Calculated properties

WC-type NbN (P-6m2) (at 10 GPa) was studied in PBE, where its calculated energy gap equals 0.00 eV. In the lab, NbN (Fm-3m) at ambient pressure shows a band gap of 0 eV (a metal, no gap). Within PBEsol, RhCd (P6_3/mmc, No. 194) is found to have a calculated energy gap of 0.00 eV. Within PW91, La2FeVS6 (Fm-3m) (remark: doubtful: it includes the strain energy of another functional's geometry) is found to have a formation energy per atom of -1.23 eV atom⁻¹. Within PBEsol, a 2D sheet of HfSe2 (+0.5% equibiaxial in-plane strain) is found to have a ⟨d_NN⟩ of 2.681 Å, a thickness t measured between outermost atomic centres of 3.338 Å, a shortest Se–neighbor distance in the first coordination shell of 2.681 Å and a longest Se bond length in the first coordination shell of 2.681 Å. Within PBE, CdCuO2 (P4/mmm) is found to have a formation energy per atom of -0.66 eV atom⁻¹. zinc-blende InSb (F-43m) (+2.4% uniaxial strain along [111]) was studied in PET-MAD-S 1.6 (machine-learned potential), where its E_strained − E_unstrained equals 4.554 meV per atom and its tension-positive uniaxial stress equals 1.692 GPa. GaSc5N6 (Cm, No. 8) was studied in PBE, where its calculated lowest direct band-gap energy E_dir equals 1.532 eV. Within HSE06@PBE, K4SbTaO6 (P3, No. 143) is found to have a calculated energy gap of 4.18 eV.